Simulation summary

## TaVPt2 (space group P4/mmm)
PET-OMAD-S (machine-learned potential) results
volume: 14.8 Å³/atom

## rhombohedral Au2Ag2SnSb (space group R3m, #160)
PET-OMAD-S (machine-learned potential) results
volume: 22.0 Å³/atom

## WTaTiC3 (space group P-6)
PBEsol results
volume: 10.7 Å³/atom

## tetragonal Sc2RuIn (space group P4/mmm, #123)
HSE06 results
volume: 19.4 Å³/atom
lab value: volume 19.23 Å³/atom (293 K, diffraction)